According to WC, Li3Ga2AlSO5 [P1] has a volume of 10.0 Å³ per atom.
At the DFT (PBEsol) level, Al1 Ga2 In1 O6 [Cm] shows a volume of 11.2 Å³ per atom.
At the PBE+D3(BJ) level, a freestanding sheet of S8 Sn3 V1 [P-3m1] (2 ML) (remark: doubtful: the cells may differ in a second way, such as a distortion that only some of them made, so their differences needn't come from the stated change) shows a mean distance to the nearest neighbour of 2.463 Å, a height between the outermost atoms of 8.623 Å and a mean spacing of the layers of 5.598 Å.
At the DFT (PBEsol) level, B2 Co1 Fe1 (100) [Pmn2_1] (film 4.5 angstroms in thickness) shows a surface energy of 3.45 J/m².
According to DFT (PBEsol), half-Heusler TiFeSb (110) (film 6.2 angstroms in thickness) has a density of states within about 0.2 eV of the Fermi level of 0.881 states/eV per atom, a spin polarisation near the Fermi level of -31.24 % and a largest spin moment on one atom of 1.570 μB.
At the DFT (PBEsol) level, Hf1 Mo1 Si1 [Pnma] shows a volume of 16.2 Å³ per atom.
At the DFT (r2SCAN) level, Cd1 Se1 Te1 Zn1 [P3m1] shows a calculated widest gap near the Fermi level of 0.541 eV and a calculated gap between filled and empty levels of 0.541 eV.
At the BLYP level, molybdenum mononitride (10-10) [P6_3/mmc] (film 4.9 angstroms in thickness) (remark: doubtful: it includes the strain energy of another functional's geometry) shows a surface energy of 1.45 J/m².
According to RPBE, the neutral magnesium vacancy (10-fold site) in As2 Bi1 Mg6 Sb1 [Fmm2] (30-atom host supercell) has a calculated widest gap near the Fermi level of 0.325 eV and a calculated gap between filled and empty levels of 0.325 eV.
At the DFT (PBE) level, the neutral gallium vacancy in Ga3 O7 P1 [R3m] (33-atom host supercell) shows a mean outward shift of the defect site's first shell of neighbours of 0.057 Å and a largest shift of a host atom of 0.246 Å.
According to DFT (PBE), Cd1 Li2 P2 Zn1 (11-20) [R3m] (film 8.4 angstroms in thickness) has a calculated band gap of 1.10 eV.
According to DFT (PBE), Al1 Mg1 O6 Sr1 Ta1 [F-43m] has a density of 5.930 g/cm³, a mean distance to the nearest neighbour of 2.073 Å, a lattice constant a of 7.752 Å, a mean distance from Sr to its 12 nearest neighbours of 2.741 Å and a mean distance from Mg to its 12 nearest neighbours of 2.741 Å.
Experiment gives undoped Si3N4 (amorphous) a band gap of 5.0 eV (stoichiometric). At the HSEsol level, Ga substituting for Si in β-Si3N4 [P63/m] (1 in 12) shows a calculated widest gap near the Fermi level of 5.042 eV and a calculated gap between filled and empty levels of 0.000 eV.
At the SCAN level, the neutral silicon vacancy in O4 Si1 Sn1 [C222_1] (relative to the pure elements, supercell of 24 atoms) (remark: doubtful: it includes the strain energy of another functional's geometry) shows a formation energy of 15.02 eV.
According to DFT (PBE), a zirconium substitutional on titanium in Al16 Ir7 Ti6 [Fm-3m] (on 1 of 6 sublattice sites) has a lattice constant a of 12.19 Å, a mean distance from the doped site to its 16 nearest neighbours of 3.088 Å and a change in volume per atom of 0.798 %.
Experimentally, the (110) surface of InP (F-43m) has an ionisation energy of 5.69 eV ((110) face, photoelectric threshold). According to DFT (r2SCAN), ZB indium(III) phosphide (110) (film 12.6 angstroms in thickness) has an ionization potential of 5.42 eV.
According to DFT (PBE), Ca3 Cl2 Cu2 O4 (101) [I4/mmm] (film 11.5 angstroms in thickness) has a mean distance to the nearest neighbour of 2.217 Å, a distance between the film's outermost nuclei of 11.23 Å and a shortest distance between two atoms of 1.907 Å.
According to DFT (PBE), As substituting for Si in Ta2Si [I4/mcm] (1 in 8) (remark: doubtful: it includes the strain energy of another functional's geometry) has a substitution energy of 0.95 eV.
At the HSE06@PBE level, bismuth(III) phosphate (001) [Cmcm] (film 14.4 angstroms in thickness) shows a calculated smallest direct gap of 5.462 eV.
According to DFT (r2SCAN), Ag1 O1 P1 Th1 (100) [P4/nmm] (film 7.9 angstroms in thickness) has a surface energy of 1.45 J/m².
At the DFT (PBE) level, Sn substituting for Al in GaAlAs2 [P-4m2] (under +2% of biaxial strain in the (001) plane, 1 in 8) shows a substitution energy of 1.56 eV.
At the DFT (LDA) level, Ga1 In1 N2 [Pmc2_1] shows a mean electron effective mass of 0.09 electron masses.
As measured, Cs2O (R-3m) has an electron affinity of 0.6 eV (approximate). At the DFT (r2SCAN) level, the (11-20) surface of Cs2O [R-3m] (10.6 Å film) shows an electron affinity of 1.22 eV.
At the BLYP level, the neutral antimony vacancy in anti-La2O3-type Mg3Sb2 (45-atom supercell at -1.5% equibiaxial strain parallel to (0001), Mg-rich growth conditions) (remark: doubtful: it includes the strain energy of another functional's geometry) shows a formation energy of 0.70 eV.
At the DFT (LDA) level, the (100) surface of Li3Ga2AlO6 [C2/m] (12.9 Å film) shows an electron affinity of 3.33 eV.
At the DFT (PBE) level, As2 Ga3 P1 (010) [Imm2] (film 12.0 angstroms in thickness) shows a calculated smallest direct gap of 1.129 eV.
When Li3N (P6/mmm) is measured, the band gap is 2.18 eV (hexagonal alpha-Li3N, single crystal, optical measurement). According to GW (G0W0@PBE), Li3N [P6/mmm] has a calculated band gap of 1.62 eV.
At the DFT (PBEsol) level, C1 Hf1 N2 Ti2 (010) [Imm2] (film 4.3 angstroms in thickness) shows a work function of 2.81 eV.
At the PBE+D3(BJ) level, Hf1 S2 Te2 Zr1 [Pm] shows a lattice constant a of 6.486 Å, a lattice constant b of 3.721 Å and a lattice constant c of 12.74 Å.
According to PET-MAD-S 1.6 (machine-learned potential), Al1 In2 N8 Sc4 Y1 [C2/m] has a shear modulus (Hill average) of 121.0 GPa, a Young's modulus (Hill average) of 300.8 GPa, a highest zone-centre vibration of the computed cell of 681.8 cm⁻¹, an energy of mixing from YSc2InN4 and AlSc2InN4 in the P2/m structure of 30.43 meV/atom, a Poisson's ratio (Hill average) of 0.243 and a longitudinal speed of sound in a polycrystal of 7.957 km/s.
In the lab, ZnTe (cubic, F-43m) shows an electron affinity of 3.5 eV. According to DFT (PBE), wurtzite zinc telluride (11-20) (film 4.4 angstroms in thickness) has an electron affinity of 2.93 eV.
Experimentally, SnSe2 (P-3m1) has an electron affinity of 5.18 eV (n-type). At the PBE+D3(BJ) level, a freestanding sheet of CdI2-type tin(IV) selenide (2 ML) shows an electron affinity of 5.29 eV.